DFT results

Compound  Symmetry  Functional  Remark  Volume per atom [A^3/atom]  measured
tetragonal U₄N₄ICl₃  I4mm  DFT-PBEsol  -  20.1  -
monoclinic PdAuCu₃  C2/c  DFT-r2SCAN  -  13.5  -
W2Ru3Ni  P1  DFT-r2SCAN  -  14.0  -
tetragonal SrIn₂S₄ (strontium thioindate)  I422  DFT-r2SCAN  -  26.3  SrIn2S4 (Fddd): volume 25.66 Å³/atom (diffraction)
rhombohedral FrK₂Ag₃Bi₂  R3̄m  DFT-r2SCAN  -  34.6  -
tetragonal Ir₈Ni  I4/mmm  SevenNet-0 (machine-learned potential)  -  14.2  -
ZrScTi2Ni8Al4  I4/mmm  DFT-r2SCAN  -  13.2  -
Pb4GeSe5  I4  DFT-PBEsol  -  27.3  -
monoclinic Cs₂AsP₂  C2/m  PBEsol+D3(BJ)  -  33.6  -
tetragonal Cs₂AuBr₇  I4/mmm  DFT-PBEsol  -  35.4  -
orthorhombic Zr₆AlCrO₂  Amm2  DFT-r2SCAN  -  16.9  -
monoclinic BaPbHfZrO₆  Cm  DFT-r2SCAN  -  14.6  -
monoclinic Y₃Sc₂GaSe₆  Cm  DFT-HSE06  -  22.9  -
marrite (AgPbAsS₃)  -  PET-MAD-S 1.6 (machine-learned potential)  -  24.0  volume 22.90 Å³/atom (diffraction)
Ta4Nb2Al7  R3m  DFT-PBEsol  -  16.0  -
orthorhombic TiNbCo₂Cu  Pmc2₁  PET-OMat-S (machine-learned potential)  -  13.8  -
orthorhombic AgInTe₂ (silver indium ditelluride)  Pna2₁  DFT-PBEsol  -  33.0  AgInTe2 (I-42d): volume 33.02 Å³/atom (diffraction)
orthorhombic Ta₃Al  Cmcm  EAM (force field)  doubtful: it relaxed to a cell whose proportions differ from the given one's by over 8%  18.3  -
tetragonal CuAu₃Li₁₆  I4/m  MACE-MPA-0 (machine-learned potential)  -  16.4  -
trigonal HfPdNiAl  P3̄m1  DFT-PBEsol  -  15.3  -
Y3In3SeS5  Cm  DFT-r2SCAN  doubtful: this method may have relaxed the cell to another structure than the given one  27.6  -
rhombohedral NaLi₄NBr₂  R3̄m  DFT-r2SCAN  -  16.5  -
tetragonal FePt₄Zn  P4/mmm  DFT-PBEsol  -  14.1  -
rhombohedral MgZnTi₂O₆  R3  vdW-DF3-opt1  -  10.3  -